First-principles data

Calculations on CuAu2FrS2 (space group C2/m, no. 12) with r2SCAN+D3(BJ) yield a hole mass (harmonic mean over directions) of 0.549 m_e. Calculations on ZnMg3O (space group Pm-3m, no. 221) with GGA-PBEsol (remark: without LO-TO splitting) yield a highest zone-center phonon of 395 cm⁻¹. Calculations on Al2BP2As (space group I-4m2, no. 119) (-2.4% (001) biaxial strain, out-of-plane dimension fixed) with DSH yield a computed band gap of 1.47 eV. Calculations on Hf2RhNiCu2Al2 (space group P-4m2) with GGA-PBEsol yield a phonon-limited resistivity at 300 K of 52.3 μΩ cm. Measurements on AuIn2 (Fm-3m) find a band gap of 0 eV (a metal, no gap). With HSE, we obtain for AuIn2 (space group C2/c) a computed band gap of 0.00 eV. With r²SCAN, we obtain for ZnCa4O5 (space group I4, no. 79) (shear strain of +3.6% between the [001] and [110] directions) an energy relative to the unstrained cell of 3.882 meV/atom and a shear stress of 2.653 GPa. Calculations on BiSc2NaO6 (space group R3, no. 146) (P = 8 GPa) with r²SCAN (remark: without LO-TO splitting) yield a highest zone-center phonon of 692 cm⁻¹. Calculations on Sn4Te4SeS (space group P2/m) with vdW-DF2 (remark: doubtful: the cells may differ in a second way, such as a distortion that only some of them made, so their differences needn't come from the stated change) yield a density of states within about 0.4 eV of the Fermi level of 0.606 states/eV per atom, a highest zone-centre vibration of the computed cell of 140.6 cm⁻¹ and an energy of mixing from Sn2Te2Se and Sn2Te2S in the R-3m structure of 0.617 meV/atom. With GGA-PBEsol, we obtain for MgTeO4 (space group I-4) a bulk modulus of 10 GPa. With GGA-PBEsol, we obtain for Hg4S3Te (space group P3m1) a shear modulus (Hill average) of 13.98 GPa, a Young's modulus (Hill average) of 38.57 GPa, an elastic constant C11 of 72.99 GPa, an elastic constant C12 of 46.51 GPa, an elastic constant C13 of 38.39 GPa and an elastic constant C33 of 85.70 GPa. With HSE, we obtain for isoferroplatinum (Pt3Fe) (+1.6% biaxial strain parallel to (001)) (remark: not the ground state; without LO-TO splitting) a highest zone-center phonon of 188 cm⁻¹. When unstrained SiO2 (P42/mnm) is measured, the optical gap is 8.75 eV (single crystal, 290 K, optical absorption threshold). Calculations on orthorhombic tridymite (SiO2) (space group C2221, no. 20) (+1.6% strain along the [100] axis, no transverse cell relaxation) with HSE yield a computed smallest direct gap of 7.369 eV, an energy relative to the unstrained cell of 0.911 meV/atom and a uniaxial stress, positive in tension of 1.175 GPa. Calculations on ZnMgSe2 (space group P-4m2, no. 115) with mTASK yield a computed band gap of 3.86 eV. With GGA-PBEsol, we obtain for NbHfC2 (space group R-3m, no. 166) (+3% (11-20) biaxial strain, out-of-plane dimension fixed) an electron-phonon coupling constant λ of 0.682 and an electrons' mean free path at 300 K of 4.226 nm. With r2SCAN+SOC, we obtain for Ni4Sr3BaSi4 (space group I4mm, no. 107) (+1.5% biaxial strain parallel to (100)) a volume of 25.0 Å³ per atom. With GGA-PBEsol, we obtain for Ta3AsP2 (space group P-6m2, no. 187) a density of states within about 0.2 eV of the Fermi level of 0.155 states/eV per atom, a shear modulus (Hill average) of 127.6 GPa, a Young's modulus (Hill average) of 317.3 GPa, an elastic constant C11 of 294.3 GPa, an elastic constant C12 of 118.9 GPa and an elastic constant C13 of 163.5 GPa. With GGA-PBEsol, we obtain for Mn (space group R-3m) (-1% biaxial strain in the (0001) plane) a lowest optical phonon at the zone centre (negative if imaginary) of 141.9 cm⁻¹. With r2SCAN+rVV10, we obtain for TiCu2Ag2Te4 (space group I-42m, no. 121) (+1.5% (001) biaxial strain, out-of-plane dimension fixed) a computed smallest direct gap of 1.226 eV. Calculations on Al2GaAs3 (space group Imm2, no. 44) (P = 2 GPa) with r²SCAN yield a longest distance from Al to its first shell of neighbours of 2.437 Å and a change in volume of -2.489 %. Experimentally, MgGeO3 (Pbca) has an optical gap of 5.68 eV (polycrystal, 295 K, diffuse reflectance). With B3PW91, we obtain for MgGeO3 (space group R32, no. 155) a computed band gap of 5.22 eV. Calculations on RhIrSrSe6 (space group P312, no. 149) with HSE yield a volume of 23.2 Å³ per atom. Calculations on Sb4Se3 (space group Pnma, no. 62) with PET-OMat-S+D3(BJ) (machine-learned potential) (remark: doubtful: it relaxed to a cell whose proportions differ from the given one's by over 8%; without LO-TO splitting) yield a highest zone-center phonon of 201 cm⁻¹. Calculations on In3CoNi2 (space group Cmmm, no. 65) with HSE yield a computed band gap of 0.00 eV. Calculations on Ba2GeSe4 (space group Ama2, no. 40) (-1.6% biaxial strain parallel to (001)) with PET-OMAD-S (machine-learned potential) yield an energy relative to the unstrained cell of 1.862 meV/atom and a mean in-plane stress, positive in tension of -0.604 GPa.